Calculated properties

formula  space group  system  measured  theory  remark  result
PdNb2Te6  -  sheet  -  DFT-PBEsol  -  electron work function 4.6 eV
wurtzite BAs  -  -  BAs (F-43m): smallest direct gap 4.12 eV (298 K, ellipsometry)  DFT-HSE06  -  calculated direct gap E_g,dir 3.043 eV
CuScO2  P-6m2  -  CuScO2 (P63/mmc): volume 12.74 Å³/atom (290 K, diffraction)  rigid-ion Morse (force field)  -  average volume per atom 11 Å³ per atom
orthorhombic Ag2Cu3NiSn2  Amm2, #38  -1% biaxial strain in the (001) plane  -  CHGNet 0.3.0 (machine-learned potential)  -  average volume per atom 16 Å³ per atom
4H-SiC  P6_3mc, #186  -3% biaxial strain in the (0001) plane  unstrained SiC (4H, P63mc): hole mass 1 m_e (density-of-states)  DFT-PBE  -  harmonic average of the effective mass of holes over crystal directions 0.739 mₑ; strain-induced change in total energy 36.84 meV/atom; ⟨σ_∥⟩ (tension positive) -19.75 GPa
tetragonal AgCu2AuSn2  I4mm, #107  -  -  LAK  -  average volume per atom 20 Å³ per atom
Nb5O12  C2  +1.6% biaxial strain in the (100) plane  -  MACE-MPA-0 (machine-learned potential)  doubtful: it relaxed to a cell whose proportions differ from the given one's by over 8%  average volume per atom 17 Å³ per atom
orthorhombic NbRu3O8  Cmmm, #65  -  -  GFN1-xTB (tight binding)  -  bulk modulus 150 GPa
monoclinic MnMoGa2  P2_1/m, #11  -  -  WC  -  density of electronic states g(E) within roughly 0.2 eV on either side of the Fermi level 0.596 states/eV per atom; spin polarisation in the vicinity of the Fermi level -8.01 %; largest on-site spin moment 2.535 Bohr magnetons
Ba2LaCu3O7  Pmmm  -1.6% biaxial strain in the (001) plane  -  DFT-PBEsol  -  strain-induced change in total energy 6.503 meV/atom; ⟨σ_∥⟩ (tension positive) -4.685 GPa
rhombohedral Sm2YCdZn4  R-3m, #166  -1% uniaxial strain along [0001]  -  DFT-PBE  -  magnetic moment 1.5 μB/atom
orthorhombic CeAu4Si2  Cmmm, #65  -3% biaxial strain in the (100) plane  -  DFT-PBE  -  magnetic moment 0.1 μB/atom
rhombohedral PtAgCu2  R-3m, #166  -1.6% uniaxial strain along [0001]  -  DFT-PBE  -  a 2.780 Å; lattice parameter c 51.55 Å; density 12.41 g/cc; mean distance to the closest neighbouring atom 2.673 Å; minimum first-shell distance around Pt 2.648 Å; d_max from Pt to its first coordination shell 2.780 Å
trigonal Ga5AlAs6  P3m1, #156  +2.4% biaxial strain in the (0001) plane  -  GFN1-xTB (tight binding)  -  average volume per atom 24 Å³ per atom
tetragonal HgBa2CuO4  P4/mmm, #123  -1.5% biaxial strain in the (001) plane  -  BLYP  -  density of electronic states g(E) within roughly 0.2 eV on either side of the Fermi level 0.090 states/eV per atom; strain-induced change in total energy 4.388 meV/atom; ⟨σ_∥⟩ (tension positive) -2.459 GPa
Ge3Si  R3m  -2.4% biaxial strain in the (11-20) plane  -  Tersoff (force field)  -  lowest optical phonon frequency at Γ (imaginary shown as negative) 115.0 cm-1
rhombohedral ordered CdSe0.2Te0.8  R3m, #160  -  -  MACE-MPA-0 (machine-learned potential)  -  bulk modulus 34 GPa
trigonal Cu4InGa3O8  P-3m1, #164  +1% biaxial strain in the (10-10) plane  -  DFT-PBEsol  -  strain-induced change in total energy 2.291 meV/atom; ⟨σ_∥⟩ (tension positive) 3.372 GPa
orthorhombic HfVSi2  Cmmm, #65  -  -  DFT-PBE  -  heat of formation -0.3 eV atom⁻¹
rhombohedral ordered ScI1.5Br1.5  R3, #146  -  -  PBE+D3(BJ)  -  static dielectric constant 9
Nb4CAs3  P3m1  -  -  PET-MAD-S 1.6 (machine-learned potential)  -  average volume per atom 16 Å³ per atom
monoclinic TaNbO5  Pm, #6  -  -  PBEsol+U  doubtful  harmonic average of the effective mass of holes over crystal directions 2.030 mₑ
RbMgF3  Pm-3m  on the lattice of KMgF3  -  LAK  -  calculated direct gap E_g,dir 9.168 eV
tetragonal InLiO  P4/mmm, #123  -  -  SevenNet-0 (machine-learned potential)  -  average volume per atom 14 Å³ per atom
cubic LaCoO3  Pm-3m  at 1.5 GPa  LaCoO3 (phase not stated): saturation moment per atom 0.14 μB (epitaxial film under tensile strain)  PW91  -  magnetic moment 0.3 μB/atom
YGa3Te4  I422  -  -  DFT-PBE  -  average volume per atom 27 Å³ per atom
InTe-I  -  -  Debye temperature 169 K (single crystal, calorimetric, T^3 term of the specific heat)  DFT-PBE  doubtful  elastic stiffness coefficient c44 12.12 GPa; Poisson's ratio ν_H in the Hill approximation 0.248; isotropic aggregate V_P 2.434 km s⁻¹; transverse elastic wave velocity in the polycrystal 1.410 km s⁻¹; Debye temperature derived from elastic moduli 144.3 K
trigonal MgHgZn6S8  P3m1, #156  -  -  DFT-PBEsol  -  calculated direct gap E_g,dir 1.091 eV
monoclinic GeSiN2O  P2_1, #4  +2.25% biaxial strain in the (100) plane  -  DFT-PBE  -  average volume per atom 14 Å³ per atom
Ca2MgPdHg  Imm2  -  -  DFT-PBEsol  -  heat of formation -0.5 eV atom⁻¹
MgZnSe2  R-3m  -  -  PET-OMat-S (machine-learned potential)  -  average volume per atom 20 Å³ per atom
α′-CoFe  -  -3.6% biaxial strain in the (001) plane, other dimensions held  unstrained CoFe (phase not stated): band gap 0 eV (metallic, no gap)  DFT-PBEsol  -  calculated VBM–CBM gap 0.0 eV